DFT results

r2SCAN predicts that tetragonal ZnCdGe₂As₄ [I4̄] (-0.8% [001] uniaxial strain) has a theoretical lowest direct band-gap energy E_dir of 0.292 eV.

r2SCANh gives orthorhombic elemental bromine [Cmce] a theoretical lowest direct band-gap energy E_dir of 2.398 eV.

PBEsol predicts that rhombohedral BiKCl₆ [R3̄m] has a theoretical lowest direct band-gap energy E_dir of 0.489 eV.

evGW0@r2SCAN predicts that SiH2Br2 [C2/c] has a theoretical lowest direct band-gap energy E_dir of 7.985 eV.

GW (G0W0@r2SCAN) predicts that orthorhombic ordered MgS₀.₂Te₀.₈ [Imm2] has a theoretical lowest direct band-gap energy E_dir of 3.630 eV.

rev-vdW-DF2 gives orthorhombic ordered Mo₀.₂₅W₀.₇₅S₂ [Imm2] (-1% [100] uniaxial strain) a theoretical lowest direct band-gap energy E_dir of 1.498 eV. Experiment gives Mo0.25W0.75S2 (alloy, P63/mmc) an optical gap of 1.9 eV (1 layer, reflectance contrast at room temperature).

HSE06 predicts that rhombohedral TlAgNa₂F₆ [R3] (P = 5 GPa) has a theoretical lowest direct band-gap energy E_dir of 2.837 eV.

B1WC gives rhombohedral GeBi₂Te₄ [R3̄m] a theoretical lowest direct band-gap energy E_dir of 1.238 eV. In experiments on it, the band gap is 0.19 eV (trigonal).

r2SCAN+D3(BJ) predicts that C2H7N3O2 [P-1] (at 4 GPa) has a theoretical lowest direct band-gap energy E_dir of 3.842 eV.

HSEsol gives trigonal Cd₅MgSe₂Te₄ [P3m1] a theoretical lowest direct band-gap energy E_dir of 1.240 eV.

LDA predicts that orthorhombic digallium pentatelluride [Cmc2₁] has a theoretical lowest direct band-gap energy E_dir of 0.742 eV. As measured, Ga2Te5 (I4/m) has a smallest direct gap of 1.36 eV (film, optical absorption corrected for scattering).

vdW-DF3-opt1 predicts that monoclinic sodium azide has a theoretical lowest direct band-gap energy E_dir of 4.402 eV.

HSE06@PBE gives monoclinic LuAlLa₂O₆ [Pm] (+2% [001] uniaxial strain) a theoretical lowest direct band-gap energy E_dir of 5.168 eV.

r2SCAN predicts that trigonal BiAlKH [P3m1] has a theoretical lowest direct band-gap energy E_dir of 1.119 eV.

GW (G0W0@r2SCAN) gives rhombohedral InScB₂O₆ [R3̄] a theoretical lowest direct band-gap energy E_dir of 6.777 eV.

HSE06 gives cubic WPbCu₆S₈ [F4̄3m] a theoretical lowest direct band-gap energy E_dir of 0.772 eV.

CAM-B3LYP predicts that YTa7O19 [P-6c2] (+1.5% biaxial strain in the (0001) plane) has a theoretical lowest direct band-gap energy E_dir of 7.871 eV.

HSE06+D3(BJ) gives C31H19N3 [Cc] a theoretical lowest direct band-gap energy E_dir of 3.106 eV and a directionally averaged hole effective mass (harmonic mean) of 3.531 m_e.

PBEsol gives orthorhombic strontium zirconium oxide [Pnma] (biaxial ε∥ = +1%, (100) plane) a theoretical lowest direct band-gap energy E_dir of 3.698 eV.

GW (G0W0@HSE06) gives tetragonal GaHgCdCuSe₄ [I4̄] a theoretical lowest direct band-gap energy E_dir of 0.891 eV.

HSE06 gives NaCN [R3m] a theoretical lowest direct band-gap energy E_dir of 7.246 eV.

DD-PBE0 gives SOI2 [P21/c] (at 1 GPa) a theoretical lowest direct band-gap energy E_dir of 1.872 eV.

r2SCAN+D3(BJ)-ATM predicts that triclinic C₆H₁₂Se₂ [P1̄] (P = 1 GPa) has a theoretical lowest direct band-gap energy E_dir of 2.043 eV.

HSE06+D3(BJ) predicts that monoclinic C₇H₄Cl₂Se [P2₁/m] has a theoretical lowest direct band-gap energy E_dir of 1.867 eV.